DFT-r2SCAN predicts that ThCr2Si2-type Ir2YSi2 has a magnetic moment of 0.00 Bohr magnetons per atom. DFT-HSE06 predicts that Bi2ScS4Br (space group Pnma) has a theoretical VBM–CBM gap of 2.35 eV. HSE06, on the structure from r²SCAN, of the electrons alone, at long wavelengths gives the lutetium molybdenum oxide LuMoO4 (space group P2/c, No. 13) an index of refraction (n) of 2.194 and an optical birefringence of 0.077. r²SCAN+rVV10 gives the yttrium germanide Y2Ge (space group Pnma, No. 62) a ρ of 5.39 g/cm3, a decomposition energy ΔE_d (compound minus competing phases) of 64 meV per atom, a cohesive energy (E_coh) of 5.04 eV atom⁻¹ and a DOS at E_F of 0.37 per eV per atom. DFT-r2SCAN predicts that the protactinium ruthenium phosphide Pa3Ru7P4 (space group C2/m, No. 12) has a ρ of 11.46 g/cm3, a decomposition energy ΔE_d (compound minus competing phases) of 19 meV per atom, a cohesive energy (E_coh) of 6.41 eV atom⁻¹ and a DOS at E_F of 0.58 per eV per atom. DFT-r2SCAN gives olivine-type ScLiSiO4 a r2SCAN Boltzmann-transport lattice thermal conductivity κ_l along the best-conducting direction at 300 K of 5.47 W/m-K. DFT-r2SCAN predicts that the magnesium molybdenum oxide Mg3MoO6 (space group R3, No. 146) has a theoretical VBM–CBM gap of 2.81 eV. DFT (LDA) predicts that lithium potassium sulphate (space group Pna21, No. 33) (compare: mixture) has a volume in the local-density approximation of 12.99 Å³/atom and an E_form calculated within the LDA of -2.203 eV atom⁻¹. Experimentally, KLiSO4 (P63) has a volume of 14.12 Å³/atom (diffraction). DFT-PBEsol predicts that the magnesium nickel antimonide MgNi2Sb (space group Fm-3m, No. 225) has a mean atomic volume of 14.1 Å³/atom. Experimentally, it has a volume of 13.84 Å³/atom (diffraction). G0W0@r²SCAN (with r²SCAN's spin-orbit coupling added) gives In2GeS (space group I-42d, No. 122) a minimum vertical band gap from one-shot GW with spin-orbit coupling of 0.53 eV and a lowest direct bandgap relative to the fundamental bandgap (one-shot GW with spin-orbit interaction) of 0.00 eV. DFT-r2SCAN gives the (40-1) Sc5CCl8 surface (space group C2/m, No. 12) a surface energy σ of 0.22 J/m^2. DFT-r2SCAN predicts that V5Ge2B (space group I4/mcm) has a formation energy of -0.50 eV atom⁻¹.